Calculated properties

## Ca3Mo2O7 (space group No. 36)
DFT (r2SCAN) results
cell volume per atom: 12.6 Å³/atom

## Hg3Te2F2 (space group I213)
r2SCAN+rVV10 results
cell volume per atom: 25.3 Å³/atom

## SrYSb (space group No. 129)
r2SCAN+rVV10 results
cell volume per atom: 32.8 Å³/atom

## Cs2Ir2PtGe3 (space group Cmcm)
DFT (r2SCAN) results
cell volume per atom: 26.4 Å³/atom

## Ba2ZnTeO6 (space group Fm-3m)
DFT (r2SCAN) results
cell volume per atom: 13.5 Å³/atom

## V8Si9As7 (space group No. 99)
DFT (r2SCAN) results
cell volume per atom: 14.2 Å³/atom

## Hf2TaBi (space group P4/nmm)
DFT (r2SCAN) results
cell volume per atom: 23.7 Å³/atom

## Cu4CdZnGe2O8 (space group P1)
DFT (r2SCAN) results
cell volume per atom: 12.1 Å³/atom

## Ca3GeSe2S2 (space group No. 8)
r2SCAN+rVV10 results
cell volume per atom: 24.3 Å³/atom

## Hf3Zr4TaC4N4 (space group No. 139)
DFT (r2SCAN) results
cell volume per atom: 12.1 Å³/atom

## V5Ni2Ge (space group Pmm2)
DFT (r2SCAN) results
cell volume per atom: 12.5 Å³/atom

## Li2LaGeN3 (space group No. 12)
hybrid DFT (HSE06) results
cell volume per atom: 14.8 Å³/atom

## Ba3PdV4(PO4)8 (space group No. 1)
r2SCAN+U results
cell volume per atom: 13.7 Å³/atom

## Co2MnN3 (space group No. 44)
DFT (r2SCAN) results
cell volume per atom: 10.0 Å³/atom

## BeSiN2 (space group No. 92)
DFT (r2SCAN) results
cell volume per atom: 8.7 Å³/atom
observed: BeSiN2 (Pna21): volume 8.36 Å³/atom (diffraction)

## Mn3SnGe2 (space group No. 191)
DFT (r2SCAN) results
cell volume per atom: 17.1 Å³/atom

## LiIr2Sn2Ge2 (space group No. 166)
DFT (r2SCAN) results
cell volume per atom: 17.5 Å³/atom

## famatinite Cu3SbS4 (space group I-42m)
r2SCAN+rVV10 results
cell volume per atom: 19.1 Å³/atom
observed: volume 19.55 Å³/atom (diffraction)

## La9Ta2PoO21 (space group P1)
r2SCANh results
cell volume per atom: 15.3 Å³/atom

## HfWC2 (space group I41/amd)
DFT (r2SCAN) results
cell volume per atom: 11.2 Å³/atom

## AgHgRu2O7 (space group No. 74)
DFT (r2SCAN) results
cell volume per atom: 11.9 Å³/atom

## Hf12InPbGe4C6 (space group No. 174)
DFT (r2SCAN) results
cell volume per atom: 16.5 Å³/atom

## V4Pd2C3 (space group No. 12)
DFT (LDA) results
cell volume per atom: 10.6 Å³/atom

## YCo3B2 (space group No. 191)
DFT (r2SCAN) results
cell volume per atom: 10.7 Å³/atom
observed: volume 11.11 Å³/atom (diffraction)

## CaRhO3 (space group No. 148)
DFT (r2SCAN) results
cell volume per atom: 12.4 Å³/atom

## Y16Zr21N40 (space group No. 166)
DFT-PBEsol results
cell volume per atom: 13.2 Å³/atom

## AgZn2InTe4 (space group No. 121)
r2SCAN+rVV10 results
cell volume per atom: 30.8 Å³/atom

## CaAl2ThO6 (space group P21/m)
DFT (r2SCAN) results
cell volume per atom: 10.5 Å³/atom

## ScTiW2 (space group No. 225)
DFT (r2SCAN) results
cell volume per atom: 16.9 Å³/atom

## Ta4SiC3 (space group No. 194)
DFT (r2SCAN) results
cell volume per atom: 12.4 Å³/atom

## Sn16HTe16 (space group I4mm), no spin
r2SCAN+rVV10 results
cell volume per atom: 31.1 Å³/atom

## Li3PoF (space group No. 221)
r2SCAN+rVV10 results
cell volume per atom: 15.6 Å³/atom